Simulation summary

crystal & space group & case & theory & remark & result & experimental value \\
\hline
MgCdZn2O4 & P3m1 & -1.5% biaxial strain in the (0001) plane & DFT-LDA & doubtful: the gap is so narrow that the bands may be inverted & mean electron mass 0.11 m_e & - \\
elpasolite Cs$_2$LiYCl$_6$ & - & - & DFT-LDA & - & volume 26.0 Å³/atom & volume = 28.82 Å³/atom (diffraction) \\
ZnMnSe$_2$ & #160 & - & PET-OMat-S (machine-learned potential) & - & volume 24.7 Å³/atom & - \\
TaGe & #216 & - & WC & - & density of states within about 0.2 eV of the Fermi level 0.812 states/eV per atom; mean Fermi velocity 3.887 10⁵ m/s & - \\
Cu$_3$Al$_4$ & #12 & - & DFT (PBE) & - & density of states within about 0.2 eV of the Fermi level 0.311 states/eV per atom & - \\
ordered Sn$_{0.25}$Si$_{0.25}$Ge$_{0.5}$ & #156 & (0001) biaxial strain, ε = +2% & PET-OMAD-S (machine-learned potential) & - & energy relative to the unstrained cell 7.652 meV/atom; mean in-plane stress, positive in tension 2.382 GPa & - \\
ScTaO4 & P21 & - & DFT (PBEsol) & - & mean distance from the Sc site to its 7 nearest neighbours 2.157 Å & - \\
δ′-LiAl3 & Pm-3m & -0.75% uniaxial strain along [111] & CHGNet 0.3.0 (machine-learned potential) & - & energy relative to the unstrained cell 0.186 meV/atom; uniaxial stress, positive in tension -0.505 GPa & - \\
YInGa$_4$N$_6$ & #8 & (010) biaxial strain, ε = +1.2% & GFN1-xTB (tight binding) & - & volume 12.8 Å³/atom & - \\
Na3LiBrCl3 & R3m & - & DFT (PBE) & - & lattice constant a 8.646 Å; lattice constant c 10.79 Å; density 1.870 g/cm³; mean distance to the nearest neighbour 2.550 Å & - \\
MgZnGe$_2$O$_6$ & #146 & - & DFT (PBEsol) & - & mean electron mass 0.28 m_e & - \\
Ca$_3$AsSb & #25 & (001) biaxial strain, ε = +2% & RPBE & - & calculated band gap 0.92 eV & - \\
La$_3$Cr$_5$TiO$_{14}$ & #150 & - & PBE+U & - & largest spin moment on one atom 2.920 μB & - \\
Mg$_2$PtPd & #225 & uniaxial strain ε = -0.5% along [111] & DFT (PBE) & - & density of states within about 0.2 eV of the Fermi level 0.372 states/eV per atom; mean Fermi velocity 7.660 10⁵ m/s; energy relative to the unstrained cell 0.236 meV/atom; uniaxial stress, positive in tension -0.897 GPa & - \\
19H-SiC & - & ε$_{biax}$ = +2.25% in the (11$\bar{2}$0) plane, all other strains zero & r2SCAN meta-GGA & - & calculated band gap 2.16 eV & unstrained SiC (6H, P63mc): band gap = 2.86 eV (300 K) \\
face-centered cubic Ag & - & - & SevenNet-l3i5 (machine-learned potential) & - & volume 18.1 Å³/atom & volume = 16.87 Å³/atom (diffraction) \\
rock salt TiN & - & ε$_{biax}$ = +1.5% in the (001) plane, all other strains zero & DFT (PBEsol) & - & density of states within about 0.2 eV of the Fermi level 0.423 states/eV per atom; mean Fermi velocity 7.027 10⁵ m/s; energy relative to the unstrained cell 9.015 meV/atom; mean in-plane stress, positive in tension 10.36 GPa & - \\
orthorhombic CsPbBr$_3$ & - & [100] axis strained by +2%, remaining dimensions unchanged & r2SCAN meta-GGA & - & mean distance to the nearest neighbour 3.126 Å; shortest distance from Pb to its first shell of neighbours 2.871 Å; longest distance from Pb to its first shell of neighbours 3.242 Å & - \\
Si4CSn3 & Pm & +3% uniaxial strain along [010] & PET-MAD-S 1.6 (machine-learned potential) & - & energy relative to the unstrained cell 5.003 meV/atom; uniaxial stress, positive in tension 2.404 GPa & - \\
Ba3ZrTi2O9 & P4/mmm & +1.5% shear strain between [100] and [001] & rigid-ion Morse (force field) & - & energy relative to the unstrained cell 1.044 meV/atom; shear stress 1.648 GPa & - \\
AgCuO & #67 & pressurized to 5 GPa & r2SCAN meta-GGA & doubtful: so small a gap may close between the k-points & calculated band gap 0.08 eV & - \\
ordered Ge$_{0.875}$Sn$_{0.125}$ & #8 & - & MACE-MPA-0 (machine-learned potential) & - & volume 24.9 Å³/atom & - \\
Sc2In & P63/mmc & -3.6% biaxial strain in the (10-10) plane, other dimensions held & SCAN & - & density of states within about 0.2 eV of the Fermi level 1.243 states/eV per atom & - \\
W$_2$MoSi$_6$ & #21 & [001] axis strained by -1.5%, remaining dimensions unchanged & r2SCAN+rVV10 & - & energy relative to the unstrained cell 4.491 meV/atom; uniaxial stress, positive in tension -7.386 GPa & - \\
CaSi$_6$ & #63 & - & DFT-LDA & - & volume 17.9 Å³/atom & - \\
Ag$_6$ZnIn & #123 & - & DFT-LDA & doubtful: it includes the strain energy of another functional's geometry & energy of formation 0.00 eV/atom & - \\
MgAgZnSb & #216 & - & DFT (PBEsol) & - & density 6.699 g/cm³; mean distance to the nearest neighbour 2.951 Å; lattice constant a 6.816 Å; mean distance from the Sb site to its 8 nearest neighbours 2.951 Å & - \\
ScAlO3 & R32 & - & r2SCAN meta-GGA & - & volume 10.1 Å³/atom & ScAlO3 (Pnma): volume = 9.30 Å³/atom (293 K, diffraction) \\
PtNiSi & #216 & - & AM05 & - & density of states within about 0.2 eV of the Fermi level 0.601 states/eV per atom; mean Fermi velocity 6.709 10⁵ m/s & - \\
CuAu-ordered GaP$_{0.5}$As$_{0.5}$ & - & (100) biaxial strain, ε = -1% & DFT-LDA & - & energy relative to the unstrained cell 2.345 meV/atom; mean in-plane stress, positive in tension -1.824 GPa & - \\
NbVC$_2$ & #166 & - & SevenNet-l3i5 (machine-learned potential) & - & volume 10.3 Å³/atom & - \\
Sr2MgWO6 & P4/mbm & - & PET-MAD-S 1.6+D3(BJ) (machine-learned potential) & - & volume 12.5 Å³/atom & - \\